First-principles data

formula & symmetry & case & expt. & theory & result \\
\hline
AlAs4GaInSc & Pm, No. 6 & at 0.5 GPa & - & r2SCAN meta-GGA & calculated min. direct gap 1.010 eV \\
CrF6Ni & R-3, No. 148 & - & - & HSE06 hybrid DFT & calculated min. direct gap 2.401 eV; highest spin magnetic moment among all atomic sites 1.805 μB \\
ScHOSe & P21/m & - & - & HSE06 hybrid DFT & calculated min. direct gap 2.965 eV \\
AlBrI2 & P-1, No. 2 & at 8 GPa & - & DFT-LDA & calculated min. direct gap 0.991 eV \\
SrNb2O6 & P-31m & at 7.5 GPa & SrNb2O6 (P21/c) at ambient pressure: band gap = 4.18 eV (powder, UV-vis diffuse reflectance absorption edge) & DFT (PBEsol) & calculated min. direct gap 3.777 eV \\
BaGa2B2Se7 & R32 & - & - & SCAN0 & calculated min. direct gap 2.990 eV \\
MgZn5O6 & C222 & +1.6% biaxial strain in the (010) plane & - & HSE06+D3(BJ) & calculated min. direct gap 2.720 eV \\
BaTiSn2O6 & P4mm & on the lattice of BaZrSn2O6 & - & HSE06 hybrid DFT & calculated min. direct gap 3.216 eV \\